DFT results

- HfYSb (space group P4/nmm, No. 129): WC (remark: without LO-TO splitting) highest phonon wavenumber at q = 0 (without LO–TO splitting) 184 cm^-1
- Co6NiGe4 (space group P3m1): DFT-PBEsol (remark: without LO-TO splitting) highest phonon wavenumber at q = 0 (without LO–TO splitting) 333 cm^-1
- La2Pt3ZnSb4 (space group P-4m2): MACE-MPA-0 (machine-learned potential) (remark: without LO-TO splitting) highest phonon wavenumber at q = 0 (without LO–TO splitting) 185 cm^-1
- silver indium ditelluride (AgInTe₂) (space group P3m1, No. 156): DFT (LDA) (remark: without LO-TO splitting) highest phonon wavenumber at q = 0 (without LO–TO splitting) 184 cm^-1 [measured: AgInTe2 (I-42d): highest zone-centre phonon = 168 cm⁻¹ (far-infrared reflectivity)]
- BiSnHg (space group I4mm, No. 107): DFT-PBEsol (remark: without LO-TO splitting) highest phonon wavenumber at q = 0 (without LO–TO splitting) 88 cm^-1
- ZnCd₅STe₅ (space group Pmm2, No. 25): Stillinger-Weber (force field) (remark: without LO-TO splitting) highest phonon wavenumber at q = 0 (without LO–TO splitting) 355 cm^-1
- Ga₃Hg₄MgCa₂ (space group P4̄m2, No. 115): DFT-PBEsol (remark: without LO-TO splitting) highest phonon wavenumber at q = 0 (without LO–TO splitting) 224 cm^-1
- VNi₂AgS₄ (space group P4̄2m, No. 111): MACE-MPA-0 (machine-learned potential) (remark: without LO-TO splitting) highest phonon wavenumber at q = 0 (without LO–TO splitting) 367 cm^-1
- CoRu7 (space group Fm-3m): SevenNet-0 (machine-learned potential) (remark: without LO-TO splitting) highest phonon wavenumber at q = 0 (without LO–TO splitting) 228 cm^-1
- Hg₂ZnSSe₂ (space group Cmc2₁, No. 36): PET-MAD-S 1.6 (machine-learned potential) (remark: without LO-TO splitting) highest phonon wavenumber at q = 0 (without LO–TO splitting) 297 cm^-1
- C₆H₂B₂Cl₂O₄ (space group P1̄, No. 2), under an applied pressure of 1 GPa: rVV10 (remark: without LO-TO splitting) highest phonon wavenumber at q = 0 (without LO–TO splitting) 3181 cm^-1
- GaNiW₄S₈ (space group F4̄3m, No. 216): MACE-MPA-0 (machine-learned potential) (remark: without LO-TO splitting) highest phonon wavenumber at q = 0 (without LO–TO splitting) 513 cm^-1
- GaPd₉Sc₂ (space group P4/mmm, No. 123): DFT-PBEsol (remark: without LO-TO splitting) highest phonon wavenumber at q = 0 (without LO–TO splitting) 223 cm^-1
- HfPd2In (space group P4/mmm), -0.8% biaxial strain in the (001) plane: DFT-r2SCAN (remark: without LO-TO splitting) highest phonon wavenumber at q = 0 (without LO–TO splitting) 162 cm^-1
- LaMg₂Sr (space group Fm3̄m, No. 225): DFT-PBEsol (remark: without LO-TO splitting) highest phonon wavenumber at q = 0 (without LO–TO splitting) 190 cm^-1
- CCl₃F₃Si (space group C2/m, No. 12), under an applied pressure of 1 GPa: r2SCAN+D3(BJ) (remark: without LO-TO splitting) highest phonon wavenumber at q = 0 (without LO–TO splitting) 1204 cm^-1
- Ti₄Ge₂SnPb (space group P2/m, No. 10): MACE-MPA-0 (machine-learned potential) (remark: without LO-TO splitting) highest phonon wavenumber at q = 0 (without LO–TO splitting) 261 cm^-1
- Ga₅InHg₂Sr₂ (space group C2, No. 5): PET-OMat-S (machine-learned potential) (remark: without LO-TO splitting) highest phonon wavenumber at q = 0 (without LO–TO splitting) 184 cm^-1
- Nb5Mn4Co (space group P4/mmm): PET-OMat-S (machine-learned potential) (remark: without LO-TO splitting) highest phonon wavenumber at q = 0 (without LO–TO splitting) 278 cm^-1
- LiZrRhGe (space group F-43m): vdW-DF-C09 (remark: without LO-TO splitting) highest phonon wavenumber at q = 0 (without LO–TO splitting) 424 cm^-1
- Hg5Cu3 (space group P4/mmm): MACE-MPA-0 (machine-learned potential) (remark: without LO-TO splitting) highest phonon wavenumber at q = 0 (without LO–TO splitting) 130 cm^-1
- ZnCu₂SiO₄ (space group C2/m, No. 12): MACE-MPA-0 (machine-learned potential) (remark: without LO-TO splitting) highest phonon wavenumber at q = 0 (without LO–TO splitting) 716 cm^-1
- Fe₅ZrSc₄ (space group P4/mmm, No. 123): DFT-PBEsol (remark: without LO-TO splitting) highest phonon wavenumber at q = 0 (without LO–TO splitting) 274 cm^-1
- FeCoAl2 (space group P4/mmm): EAM (force field) (remark: without LO-TO splitting) highest phonon wavenumber at q = 0 (without LO–TO splitting) 290 cm^-1